DFT results

Formula; Symmetry; Case; Theory; Remark; Result; lab value
GdSiO; C2/m, monoclinic; ε_[11-20] = +2%, uniaxial; DFT-HSE06; -; mean atomic volume 18 Å³/atom; -
BaCdW2O8; I-4m2; -; DFT (LDA); doubtful: it includes the strain energy of another functional's geometry; E_form -2.4 eV/atom; -
half-Heusler ScAuSn; F-43m; at 1.5 GPa; PET-OMAD-S (machine-learned potential); -; mean atomic volume 22 Å³/atom; ScAuSn (F-43m) at ambient pressure: volume 22.04 Å³/atom (diffraction)
AlIn3NPAs2; Amm2, orthorhombic; -; DFT-PBEsol; -; calculated bandgap 0.0 eV; -
La6Tl3In; Pmm2, orthorhombic; -; DFT-r2SCAN; doubtful; average DOS within approximately ±0.2 eV of the Fermi level 0.860 states/eV per atom; -
Sr2K2NiO2Se2; I4/mmm, tetragonal; -; PET-OMat-S (machine-learned potential); without LO-TO splitting; highest-frequency Γ mode without LO–TO splitting 369 cm⁻¹; -
Al4AsSb3; Amm2; -; DFT-PBEsol; without LO-TO splitting; highest-frequency Γ mode without LO–TO splitting 348 cm⁻¹; -
ordered InP0.5As0.5; Pmc21, orthorhombic; -; GFN1-xTB (tight binding); -; mean atomic volume 27 Å³/atom; -
KCdSbBrF5; P1; -; DFT-PBEsol; -; static k value 9; -
Ti2C; P-3m1; -; r2SCAN+SOC; -; average DOS within approximately ±0.4 eV of the Fermi level 0.782 states/eV per atom; -
ordered Sr0.5Ca0.5ScPO; Pm, monoclinic; -; WC; -; E_form -2.2 eV/atom; -
BiSbSTeSe; Cm; -; SevenNet-0+D3(BJ) (machine-learned potential); -; mean atomic volume 28 Å³/atom; -
Ge2TeSe6; C2/m; on the lattice of Sn2TeSe6; DFT-r2SCAN; -; calculated bandgap 0.0 eV; -
WZrS2Se2; P3m1; -0.8% biaxial strain in the (0001) plane; rVV10; -; "average DOS within approximately ±0.2 eV of the Fermi level 0.291 states/eV per atom; E_strain 1.681 meV/atom; average in-plane stress (tensile positive) -1.579 GPa"; -
SnTe2; R-3m, rhombohedral; in the unit cell of TiTe2; DFT (LDA); -; lowest optical phonon frequency at Γ (imaginary shown as negative) 83.50 cm⁻¹; -
L21 MnRh2Al; -; -; DFT-PBEsol; -; magnetic moment 1.0 μB/atom; -